Computed values

YAuSi [Pnma] / SevenNet-0 (machine-learned potential) / formation energy -0.85 eV/atom
Mg2Cd3STe4 [R3m] / TM (remark: doubtful: it includes the strain energy of another functional's geometry) / formation energy -0.59 eV/atom
Sr3Pd6Sn3AsP2 [Fmm2] / r2SCAN / formation energy -0.80 eV/atom
intermetallic ZrTiSn [P4/nmm] / r2SCAN / formation energy -0.51 eV/atom
intermetallic TaWCo4 [P-3m1] / SevenNet-l3i5 (machine-learned potential) / formation energy -0.16 eV/atom
Sr3Hf2O7 [Ccce] / MACE-MPA-0 (machine-learned potential) / formation energy -3.43 eV/atom
Sn4GeSSe9 [Cm] / rVV10 / formation energy -0.27 eV/atom
intermetallic Fe4Pt5 [I4/mmm] / PBEsol / formation energy -0.13 eV/atom
intermetallic Sr2Ir3Rh [R-3m] / LDA (remark: doubtful: it includes the strain energy of another functional's geometry) / formation energy -0.24 eV/atom
iron gallium germanide Fe6GaGe [Fm-3m] / PET-OMat-S (machine-learned potential) / formation energy -0.12 eV/atom
W5Ge4Si6 [I4mm] / MS0 (remark: doubtful: it includes the strain energy of another functional's geometry) / formation energy -0.07 eV/atom
potassium actinium bismuth telluride K2AcBiTe4 [P2/m] / HSE06 / formation energy -1.19 eV/atom
intermetallic Mg5Ta4 [I4/mmm] / AM05 (remark: doubtful: it includes the strain energy of another functional's geometry) / formation energy 0.21 eV/atom
cadmium zinc tin arsenide CdZnSn2As4 [I-4] / r2SCAN / formation energy -0.23 eV/atom
Si3CO8 [C2] / r2SCAN / formation energy -2.44 eV/atom
intermetallic CaTi2Ir3 [P4/mmm] / PBEsol / formation energy -0.71 eV/atom
intermetallic Sc2AgGa2 [P4/mbm] / HSE06 (remark: doubtful: it includes the strain energy of another functional's geometry) / formation energy -0.57 eV/atom
wattersite (CrHg5O6) / PBEsol / formation energy -0.83 eV/atom
hafnium zirconium iridium antimonide HfZrIr2Sb2 [P-42m] / vdW-DF3-opt2 / formation energy -0.63 eV/atom
Ce4Cu4O4Te3S [I4mm] / SOGGA (remark: doubtful: it includes the strain energy of another functional's geometry) / formation energy -1.79 eV/atom
sodium lithium lead sulfide NaLiPb2S3 [Cm] / PET-MAD-S 1.6 (machine-learned potential) / formation energy -0.98 eV/atom
Au2SiO3 [Cc] / LDA (remark: doubtful: it relaxed to a cell whose proportions differ from the given one's by over 8%) / formation energy -1.32 eV/atom
TaNb3W4 [Pmmm] / MACE-MPA-0 (machine-learned potential) / formation energy -0.06 eV/atom
intermetallic NiPt [P2/m] / PBEsol / formation energy -0.06 eV/atom [expt.: NiPt (P4/mmm): formation enthalpy -19 kJ/mol, or -0.096 eV/atom (298 K, calorimetry)]